DFT results

Formula & Space group & System & experiment & Functional & Remark & Result \\
\hline
tetragonal VAgAl2 & P4/mmm, no. 123 & - & - & PET-OMat-S (machine-learned potential) & - & GH 40.44 GPa; Young's modulus (Voigt–Reuss–Hill average) 108.9 GPa; elastic constant C11 255.7 GPa; elastic constant C12 55.39 GPa; elastic constant C13 67.02 GPa; elastic constant C33 184.1 GPa \\
ScIrCoIn & F-43m & Hf substituting for Sc, 1 in 8 & - & HISS & - & near-Fermi-level density of states (DOS, window half-width ≈ 0.4 eV) 0.420 states/eV per atom \\
hexagonal Zr3InN2 & P63/mmc, no. 194 & - & - & HSE & - & near-Fermi-level density of states (DOS, window half-width ≈ 0.4 eV) 0.404 states/eV per atom \\
GdZnAsO & P4/nmm & (100) surface, 5.9 Å film & - & PBEsol+SOC & - & electron affinity 3.35 eV \\
tetragonal Sr2NiTaO6 & I4/m, no. 87 & lanthanum atom occupying a strontium lattice site (LaSr), site fraction 1/8 & - & HISS & - & M_tot per cell 5 μB; maximum spin magnetic moment on a single atom 1.277 μB \\
tetragonal Hf2Ti2CN3 & P4/mmm, no. 123 & neutral nitrogen vacancy (VN) (next to 4 Hf and 2 Ti), periodic cell with 32 atoms & - & GGA-PBEsol & - & near-Fermi-level density of states (DOS, window half-width ≈ 0.4 eV) 0.360 states/eV per atom \\
Ta2CN & P-6m2 & (11-20) surface, 8.9 Å film & - & r²SCAN & - & surface energy γ 2.87 J/m² \\
corundum-type Ti2O3 & R-3c & (11-20) surface, 7.6 Å film & - & r²SCAN & - & electron affinity 3.72 eV \\
monoclinic MgZn7Se2Te6 & Cm, no. 8 & indium atom occupying a zinc lattice site (InZn) (site 6 of 7), site fraction 1/14 & - & GGA-PBEsol & doubtful: it relaxed to a cell whose proportions differ from the given one's by over 8% & calculated largest gap near EF 0.825 eV; calculated ε(lowest unoccupied) − ε(highest occupied) 0.000 eV \\
orthorhombic Sc8AsPS4 & Amm2, no. 38 & - & - & r²SCAN & - & average volume per atom 19.1 A^3/atom \\
AgAl6 & I4/mmm & (001) surface, 13.7 Å film & - & LDA & doubtful: it includes the strain energy of another functional's geometry & surface energy γ 1.33 J/m² \\
Y3GaSe2 & Immm & (010) surface, 5.7 Å film & - & GGA-PBEsol & - & workfunction 3.54 eV \\
hexagonal Mg2PtSn & P63/mmc, no. 194 & - & - & PET-OMat-S (machine-learned potential) & - & average volume per atom 19.9 A^3/atom \\
NbNiAs & Pnma & - & - & HSE & - & calculated VBM–CBM gap 0.00 eV \\
tetragonal VGeO4(110) surface & I41md, no. 109 & 8.9 Å thick film & - & LDA+U & doubtful: it includes the strain energy of another functional's geometry & surface energy γ 1.59 J/m² \\
monoclinic La3PtCu(010) surface & C2/m, no. 12 & 8.1 Å thick film & - & GGA-PBEsol & - & workfunction 3.00 eV \\
trigonal La3Te2S & P-3m1, no. 164 & neutral lanthanum interstitial (La_i), 24-atom supercell, elemental reference states & - & r2SCAN+SOC & doubtful: it includes the strain energy of another functional's geometry & ΔEf 3.86 eV \\
rhombohedral MgAg3Ga3 & R-3, no. 148 & neutral carbon interstitial (C_i), periodic cell with 28 atoms & - & BEEF-vdW & - & near-Fermi-level density of states (DOS, window half-width ≈ 0.4 eV) 0.307 states/eV per atom \\
rhombohedral W2Co3Ni3(10-10) surface & R32, no. 155 & 9.7 Å thick film & - & HSE & - & workfunction 4.44 eV \\
tetragonal W2Rh9Zn & P4/mmm, no. 123 & - & - & GGA-PBEsol & - & elastic constant C33 403.7 GPa; elastic constant C44 174.6 GPa; VRH Poisson's ratio 0.273 \\
tetragonal MgTaPd6 & P4/mmm, no. 123 & neutral palladium vacancy (VPd) (next to 4 Mg and 8 Pd), 32-atom supercell, elemental reference states & - & PET-OMat-S (machine-learned potential) & - & ΔEf 1.77 eV \\
tetragonal AgZnPO4 (silver zinc phosphate) & I-4, no. 82 & (100) slab, 12.8 Å thick film & - & HSEsol & doubtful: it includes the strain energy of another functional's geometry & surface energy γ 0.59 J/m² \\
orthorhombic Li3NbO4 (trilithium niobate) & Pmn21, no. 31 & neutral lithium antisite on the niobium site (LiNb), periodic cell with 32 atoms & - & HSE & - & mean outward displacement of first-shell atoms from the defect site 0.085 Å; largest host-atom relaxation distance 0.229 Å \\
monoclinic Y2Au2ZnHg2 & Cm, no. 8 & - & - & r2SCAN+SOC & doubtful: it includes the strain energy of another functional's geometry & E_f -0.66 eV atom⁻¹ \\
orthorhombic MgSc5Cu6 & Immm, no. 71 & - & - & GGA-PBEsol & - & near-Fermi-level density of states (DOS, window half-width ≈ 0.4 eV) 0.704 states/eV per atom \\
orthorhombic Ba2Si (dibarium silicide) & Pnma, no. 62 & (010) slab, 7.9 Å thick film & - & HSE & doubtful & calculated VBM–CBM gap 0.27 eV \\
orthorhombic MnRh6Al5(010) surface & Cmmm, no. 65 & 6.3 Å thick film & - & r²SCAN & - & workfunction 4.83 eV \\
tetragonal Ba2HfS2Se2(001) surface & I4/mmm, no. 139 & 16.2 Å thick film & - & LDA & doubtful: it includes the strain energy of another functional's geometry & surface energy γ 0.38 J/m² \\
rhombohedral CrSb3S8 & R-3m, no. 166 & - & - & vdW-DF-C09 & - & near-Fermi-level density of states (DOS, window half-width ≈ 0.4 eV) 0.286 states/eV per atom; spin polarisation in the vicinity of the Fermi level -12.25 %; maximum spin magnetic moment on a single atom 1.985 μB \\
TiSbSe4 & C2/m & sheet, 1 layer & - & rVV10 & - & workfunction 5.75 eV \\
columbite-type stannic oxide & - & iridium atom occupying a tin lattice site (IrSn), site fraction 1/8 & SnO2 (Pbcn): band gap = 3.74 eV (film, optical transmission) & HSE & doubtful & calculated largest gap near EF 2.016 eV \\
monoclinic In3Ga2As4Sb(010) surface & Cm, no. 8 & 4.2 Å thick film & - & LDA & - & electron affinity 3.72 eV \\